Calculated properties

According to PBEsol, HfTiNbSn (P4mm, #99) has a bulk elastic modulus of 129 GPa.
According to r2SCAN, Be2Si2P3As (C2, #5) has an electron band mass of 0.34 m₀.
At the r2SCAN level, CsK2SbO4 (I-42m, #121) (at 5 GPa) shows a V/N of 19.3 A^3/atom.
According to r2SCAN, In3GaAlN5 (R3m) has a ΔEf of -0.40 eV/atom.
According to PBEsol, Ti3MoCo2 (P4/mmm, #123) has an average DOS within approximately ±0.4 eV of the Fermi level of 0.931 states/eV per atom and a highest Gamma-point phonon wavenumber of the calculated cell of 324.6 cm^-1.
At the HSE06 level, Zr6BSi2 (P-62m, #189) shows a calculated Eg of 0.00 eV.
At the HSE06 level, BaS3 (P-421m, #113) shows a calculated Eg of 2.44 eV. Experimentally, BaS3 (P-421m) has a band gap of 2.51 eV (nanostructure, diffuse reflectance).
At the HSE06 level, Sc2TiGaC (P4/mmm, #123) shows an average DOS within approximately ±0.2 eV of the Fermi level of 0.344 states/eV per atom, a Hill shear modulus of 105.5 GPa, a VRH Young's modulus of 247.4 GPa, an elastic constant C11 of 283.3 GPa, an elastic constant C12 of 29.85 GPa and an elastic constant C13 of 49.30 GPa.
At the LDA level, RbTlHgS2 (P2/c) (remark: doubtful: it includes the strain energy of another functional's geometry) shows a ΔEf of -0.54 eV/atom.
According to M06-2X, PtPdSe4 (P21/c, #14) (+4.5% biaxial strain in the (001) plane, other dimensions held) has a calculated Eg of 3.17 eV.
According to rev-vdW-DF2, BaGaAlSe4 (P4/nbm) has an electron band mass of 0.31 m₀.
According to N12-SX, MgY2Rh2 (Immm, #71) (at 6 GPa) has a calculated Eg of 0.00 eV.
At the PBEsol level, CsHgBrCl2 (P21/m, #11) shows a bulk elastic modulus of 9 GPa.
At the r²SCAN+rVV10 level, Ba2AgO2F (R-3m, #166) shows a V/N of 22.1 A^3/atom.
At the r2SCAN level, Cs5HF4 (C2/m, #12) shows a static dielectric constant ε0 of 8.6.
At the PET-OMat-S (machine-learned potential) level, InBiO4 (C2/c, #15) shows a bulk elastic modulus of 115 GPa.
At the r2SCAN level, cubic Fe3O4 shows a magnetization M of 2.00 μB/atom. Experimentally, Fe3O4 (Fd-3m) has a saturation moment per atom of 0.6 μB (spinel).
At the PBEsol level, HfZrMo4 (F-43m, #216) (on the lattice of HfZrCo4) (remark: without LO-TO splitting) shows a highest-frequency Γ mode without LO–TO splitting of 554 cm^-1.
At the PBEsol level, Ba3ZnN2O (P4/mmm, #123) shows a V/N of 21.4 A^3/atom.
According to PET-OMat-S (machine-learned potential), RhSb (P213, #198) has a V/N of 18.5 A^3/atom. When RhSb (Pnma) is measured, the volume is 18.26 Å³/atom (diffraction).
At the HSE06 level, Li3BrICl (Cc, #9) (-1.5% biaxial strain in the (100) plane) shows a calculated direct band gap of 5.475 eV.
According to PET-OMat-S (machine-learned potential), B2 TiCo (Pm-3m) (+1% biaxial strain in the (110) plane) (remark: without LO-TO splitting) has a highest-frequency Γ mode without LO–TO splitting of 220 cm^-1.
According to PBEsol, SrZnCdF6 (P312, #149) (-1% biaxial strain in the (0001) plane) has a lowest ω_opt(Γ) (< 0 if imaginary) of 61.68 cm^-1, an ε∞ (isotropic average) of 2.349, a polarization-averaged long-wavelength refractive index of 1.532 and a Δn (ne − no) of -0.039.
According to PET-OMat-S+D3(BJ) (machine-learned potential), Ga2AlP3 (I-4m2, #119) (at 3 GPa) has a V/N of 19.5 A^3/atom.
According to PBEsol, Rb2CdI3Cl (Immm, #71) has a V/N of 39.8 A^3/atom.
At the LDA level, TaAu (Pmma, #51) shows an average DOS within approximately ±0.2 eV of the Fermi level of 0.744 states/eV per atom and a Fermi-surface average of vF of 4.702 10⁵ m/s.
According to Stillinger-Weber (force field), Zn4S3Te (R3m, #160) (-4.5% uniaxial strain along [0001]) (remark: without LO-TO splitting) has a highest-frequency Γ mode without LO–TO splitting of 485 cm^-1.
According to LDA+SOC, Ti5Ru (P4/mmm, #123) has an average DOS within approximately ±0.2 eV of the Fermi level of 1.415 states/eV per atom.
At the r2SCAN level, Ti2AuAg3 (P4mm, #99) shows a V/N of 16.9 A^3/atom.
At the HSE06 level, CaPd3B (P4mm, #99) shows an average DOS within approximately ±0.2 eV of the Fermi level of 0.362 states/eV per atom.
At the PBEsol level, Ti5Mo (P4/mmm, #123) shows a ρ0λ along c of 13.90 10⁻¹⁶ Ω m².
According to PBEsol, hexagonal GaN (+2% biaxial strain in the (10-10) plane) (remark: without LO-TO splitting) has a highest-frequency Γ mode without LO–TO splitting of 649 cm^-1. Measurements on unstrained GaN (P63mc) find a highest zone-centre phonon of 692 cm⁻¹ (300 K, inelastic x-ray scattering).